Calculated properties

Formula; Space group; Case; Theory; Average volume per atom [Å³ per atom]; experiment
B2NAs; P-6m2; -; vdW-DF2; 15.0; -
BaSrAu10; P6/mmm; -; DFT-PBEsol; 21.0; -
Co4 Nb1 Ti1; Pmma; -; PET-OMat-S (machine-learned potential); 12.4; -
pyrochlore lead pyrotantalate; Fd-3m; at 3 gigapascals; AM05; 13.7; -
Cd2Hg2STe3; Pm; -2.4% biaxial strain in the (100) plane; DFT-PBEsol; 31.5; -
CsRbAl2Cl6; F-43m; -; DFT-r2SCAN; 28.4; -
SnSb; P4/mmm; -; PET-MAD-S 1.6 (machine-learned potential); 28.8; SnSb (Fm-3m): volume 28.79 Å³/atom (diffraction)
In1 O6 Sr2 Ta1; C2/m; -; PET-OMat-S+D3(BJ) (machine-learned potential); 13.6; volume 13.61 Å³/atom (diffraction)
Ge2 O8 Si1 Sn1; Cmmm; -1.5% [100] uniaxial strain; DFT (LDA); 9.4; -
indium mononitride; -; -; PET-OMAD-S (machine-learned potential); 15.5; volume 15.39 Å³/atom (diffraction)
Al5 In2; C2/m; -; PET-OMAD-S (machine-learned potential); 19.3; -
Ge1 Ni3 Pd1 Si3; Pm; -; SevenNet-l3i5 (machine-learned potential); 13.3; -
In1 N4 Y1 Zr2; Cmmm; -; DFT-PBEsol; 12.5; -
Hg6 S2 Se1 Te3; P31m; (10-10) plane strained biaxially by -1.5%; PET-OMAD-S+D3(BJ) (machine-learned potential); 29.0; -
MgZn2In2O6; R3m; +1.6% biaxial strain in the (0001) plane; DFT-PBEsol; 13.0; -
Al1 Cu1 In1; Fmmm; -; DFT-PBEsol; 16.9; -
Al1 Ga1 N3 Y1; Cm; -; MACE-MPA-0 (machine-learned potential); 13.0; -
Au1 I1 Te1; P2_1/c; (010) plane strained biaxially by +1.5%; PBE+D3(BJ); 32.1; unstrained Au1 I1 Te1 (P21/c): volume 32.36 Å³/atom (diffraction)
α-zirconium; -; (10-10) plane strained biaxially by -1.5%; DFT-r2SCAN; 23.1; unstrained Zr (P63/mmc): volume 23.28 Å³/atom (diffraction)
Ga2 In1 N3; R3; -; GFN1-xTB (tight binding); 14.2; -
Fe1 Ni6 Os1; C2/m; -; DFT-PBE; 11.4; -
carbon; R-3; -; DFT-r2SCAN; 5.6; C (Fd-3m): volume 5.67 Å³/atom (313 K, diffraction)
Ir1 O4 Ti1; I-4m2; -1% [110] uniaxial strain; DFT-PBE; 12.2; -
Ga1 N3 Sc2; P-3m1; -; DFT-PBEsol; 10.6; -
Ge1 O4 Ti1; Cmmm; (001) plane strained biaxially by +0.8%; DFT-PBE; 10.4; -
C1 Ge2 Si1; Pmm2; at 7.5 gigapascals; PET-OMat-S (machine-learned potential); 15.9; -
Rh2O3(II)-type diindium trioxide; -; (100) plane strained biaxially by -1%; DFT-PBE; 12.7; unstrained In2O3 (R-3c): volume 12.61 Å³/atom (diffraction)
O6 S1 Se1 Sr2; Pm; -; DFT-PBE; 15.4; -
ScInGaN3; P3m1; -2.4% biaxial strain in the (10-10) plane; DFT-PBEsol; 10.7; -
Na1 S1 Sb1 Te1; Pmm2; -; DFT-PBE; 27.3; -
Nb1 Te4 W1; P-6m2; +3% [1-100] uniaxial strain; rev-vdW-DF2; 26.4; -
Al1 O6 Sc3; R3; -; DFT-PBE; 11.1; -